With B3PW91, we obtain for Sr2HgO2Cl2 (C2/m) (-1% biaxial strain in the (001) plane) a computed band gap E<sub>g</sub> of 5.33 eV. With HSE, we obtain for rhombohedral AlGa<sub>3</sub>N<sub>2</sub>P<sub>2</sub> (R3m, no. 160) a computed band gap E<sub>g</sub> of 0.00 eV. Calculations on Sc3GaInN5 (Imm2) with LDA yield a computed band gap E<sub>g</sub> of 0.88 eV. Calculations on tetragonal Ga<sub>2</sub>AlP<sub>2</sub>Bi (I-4m2, no. 119) (same cell size and shape as Ga<sub>2</sub>AlP<sub>2</sub>Sb) with mBJ yield a computed band gap E<sub>g</sub> of 0.65 eV. When VLi3O4 (Pmn21) is measured, the optical gap is 3.87 eV (single crystal, UV-visible transmission edge). With HSE, we obtain for tetragonal VLi<sub>3</sub>O<sub>4</sub> (I-42m, no. 121) a computed band gap E<sub>g</sub> of 5.87 eV. Calculations on orthorhombic CdB<sub>2</sub>C<sub>2</sub> (Pnnm, no. 58) with HSE (remark: doubtful) yield a computed band gap E<sub>g</sub> of 0.21 eV. Calculations on BaRh2GeAs (Fmm2) with r2SCAN+SOC yield a computed band gap E<sub>g</sub> of 0.00 eV. With AM05, we obtain for rhombohedral In<sub>4</sub>Cu<sub>2</sub>Ni (R-3m, no. 166) (+3% biaxial strain parallel to (0001)) a computed band gap E<sub>g</sub> of 0.00 eV. With GGA-PBEsol, we obtain for InGa5B2N8 (R3m) a computed band gap E<sub>g</sub> of 0.90 eV. In the lab, ScAl2 (C15 (Cu2Mg type), Fd-3m) shows a band gap of 0 eV (a metal, no gap). With r²SCAN, we obtain for ScAl2 (P63/mmc) a computed band gap E<sub>g</sub> of 0.00 eV. Calculations on PtLiAgSb (F-43m) with HISS+SOC yield a computed band gap E<sub>g</sub> of 0.00 eV. Calculations on tetragonal BSi<sub>2</sub>P (I-42d, no. 122) (same cell size and shape as BSi<sub>2</sub>As) with HSE yield a computed band gap E<sub>g</sub> of 1.09 eV. With DSH+SOC, we obtain for monoclinic Pt<sub>2</sub>ZrSe<sub>5</sub>Te (Cm, no. 8) a computed band gap E<sub>g</sub> of 0.67 eV. With vdW-DF-cx, we obtain for orthorhombic Zn<sub>4</sub>CdSe<sub>3</sub>Te<sub>2</sub> (Imm2, no. 44) a computed band gap E<sub>g</sub> of 0.67 eV. Calculations on tetragonal Ga<sub>3</sub>La<sub>2</sub>Y (P4/mmm, no. 123) with GGA-PBEsol yield a computed band gap E<sub>g</sub> of 0.00 eV. With r²SCAN, we obtain for NbZr5C6 (P-3m1) a computed band gap E<sub>g</sub> of 0.00 eV. With MGGAC, we obtain for hexagonal GaBr<sub>2</sub>I (P6<sub>3</sub>/mmc, no. 194) a computed band gap E<sub>g</sub> of 1.55 eV. With HSE06+D3, we obtain for monoclinic HfTeS<sub>4</sub> (C2/m, no. 12) a computed band gap E<sub>g</sub> of 1.55 eV. With HLE17, we obtain for tetragonal BaLiN (P4<sub>2</sub>/mmc, no. 131) a computed band gap E<sub>g</sub> of 0.40 eV. Calculations on CaZnAl2 (R-3m) with r²SCAN yield a computed band gap E<sub>g</sub> of 0.00 eV. Calculations on monoclinic Cd<sub>3</sub>LiRbO<sub>4</sub> (Cm, no. 8) ([010] axis strained uniaxially by +0.5%) with evGW0@r2SCAN yield a computed band gap E<sub>g</sub> of 1.98 eV. Calculations on orthorhombic Ga<sub>3</sub>InP<sub>3</sub>As (Amm2, no. 38) ([001] axis strained uniaxially by +1%) with HSE yield a computed band gap E<sub>g</sub> of 1.66 eV. With WC, we obtain for monoclinic Zn<sub>3</sub>MgS<sub>2</sub>Te<sub>2</sub> (C2, no. 5) ([100] axis strained uniaxially by +0.8%) a computed band gap E<sub>g</sub> of 1.50 eV. With DD-PBE0, we obtain for HfZr3O8 (P2/m) a computed band gap E<sub>g</sub> of 5.74 eV. With r²SCAN, we obtain for TlPbTeI (R3m) a computed band gap E<sub>g</sub> of 1.34 eV. With HSE, we obtain for tetragonal SnAuIn (I4/mmm, no. 139) a computed band gap E<sub>g</sub> of 0.00 eV. Calculations on orthorhombic Mo<sub>4</sub>Ti<sub>3</sub>Ta (Pmmm, no. 47) with rSCAN yield a computed band gap E<sub>g</sub> of 0.00 eV. In the lab, BN (3-layer polytype, R3m) at ambient pressure shows an optical gap of 5.95 eV (8 K, micro-photoluminescence). Calculations on r-BN (1.5 GPa) with DD-r2SCANH yield a computed band gap E<sub>g</sub> of 6.23 eV. With LAK, we obtain for hexagonal AlAgY (P-62m, no. 189) a computed band gap E<sub>g</sub> of 0.00 eV. With HSE, we obtain for monoclinic ZnPb<sub>3</sub>STe<sub>2</sub>Se (Pm, no. 6) ([001] axis strained uniaxially by -1.2%) a computed band gap E<sub>g</sub> of 1.21 eV. Calculations on monoclinic Y<sub>2</sub>SrF<sub>8</sub> (C2/m, no. 12) ([001] axis strained uniaxially by -1%) with LDA (VWN) yield a computed band gap E<sub>g</sub> of 6.91 eV. Calculations on tetragonal Sr<sub>4</sub>TeSe<sub>3</sub> (P4/mmm, no. 123) with MS-PBEl yield a computed band gap E<sub>g</sub> of 2.46 eV.